Calculated properties

[LDA] Ruddlesden–Popper Ba3O7Zr2, neutral missing oxygen atom (VO) (site 1 of 3), 24-atom cell, from the pure elements: formation energy = 7.26 eV
[WC] CdSSeZn (space group R3m), phosphorus-for-sulfur substitution (PS), 25% P: theoretical width of the largest electronic gap close to E_F = 0.647 eV, theoretical energy gap between occupied and unoccupied states = 0.000 eV; vs measured: Cd0.5Zn0.5S0.5Se0.5 (wurtzite, P63mc): band gap 2.43 eV (film, 300 K, optical transmission)
[PBE] Al4CuRu (space group I422): density of electronic states g(E) within roughly 0.2 eV on either side of the Fermi level = 0.512 states/eV per atom
[SevenNet-0 (machine-learned potential)] ordered ZnS0.5Se0.5 (space group P-4m2), neutral missing sulfur atom (VS), 32-atom cell, from the pure elements: formation energy = 3.74 eV
[r2SCAN0] COSSi2 (space group Cc): theoretical band gap = 4.69 eV
[PBE] MgScGaO4 (space group R3m) (remark: without LO-TO splitting): ω_max(Γ) = 643 cm^-1
[TPSS] Co4NiSi10 (space group R-3m), Sn substituting for Si (site 5 of 5), 10% Sn: density of electronic states g(E) within roughly 0.4 eV on either side of the Fermi level = 0.295 states/eV per atom
[PBEsol] TiBiFe2O6 (space group R3) (remark: not the ground state; doubtful): density of electronic states g(E) within roughly 0.4 eV on either side of the Fermi level = 0.469 states/eV per atom, electron spin polarization in an energy window around E_F = -81.19 %
[PBEsol] GeInO7ScSi (space group P1): cell volume per atom = 12.2 Å^3/atom
[r2SCAN+rVV10] CrFe2NiTi4(11-20) slab (space group R3m), 8.5 Å film (remark: doubtful): density of electronic states g(E) within roughly 0.2 eV on either side of the Fermi level = 1.025 states/eV per atom
[PBE] SSe2Te2Zn5 (space group Cm): theoretical width of the largest electronic gap close to E_F = 0.446 eV, theoretical energy gap between occupied and unoccupied states = 0.446 eV
[PBEsol] AlCu2Ti(110) slab (space group P4mm), 6.2 Å film: theoretical band gap = 0.00 eV